DFT results

| formula | symmetry | case | method | remark | result | experiment |
|---|---|---|---|---|---|---|
| KBaSb | P63/mmc | - | HSE | - | formation energy -0.94 eV per atom | - |
| Zn2Hg4TeSSe4 | Cm | 1 + 1 superlattice | LDA | - | calculated band gap 0.00 eV | - |
| NbAlCo4 | F-43m | (1,1) superlattice | HSE | doubtful: it includes the strain energy of another functional's geometry | formation energy 0.26 eV per atom | - |
| V6GaNi | Pm-3 | 1 + 1 superlattice | GGA-PBEsol | - | volume 12.7 Å³ per atom | - |
| V2Rh | C2/m | - | PET-OMAD-S (machine-learned potential) | - | volume 13.1 Å³ per atom | - |
| 4Hb-tantalum(IV) sulfide | P63/mmc | - | optB88-vdW | doubtful: it includes the strain energy of another functional's geometry | formation energy -1.31 eV per atom | TaS2 (hexagonal): formation enthalpy = -354 kJ/mol (298 K) |
| Li2MnCl4 | Cmmm | - | GGA-PBEsol | doubtful | hole mass (harmonic mean over directions) 1.946 m_e | - |
| MgAlY6C2 | P4/mmm | 1 + 1 superlattice | GGA-PBEsol | - | formation energy -0.34 eV per atom | - |
| L10 VIr | P4/mmm | - | r²SCAN | - | volume 13.7 Å³ per atom | volume = 13.79 Å³/atom (diffraction) |
| Cs2Al2BiAsH2 | P3m1 | (2,2) superlattice | TPSS | - | formation energy -0.34 eV per atom | - |
| Ir2Pb3 | P-3m1 | - | LAK | doubtful: it includes the strain energy of another functional's geometry | formation energy 0.37 eV per atom | - |
| CoSi | Pmmn | - | r²SCAN | - | net magnetic moment 0.29 μB per atom | - |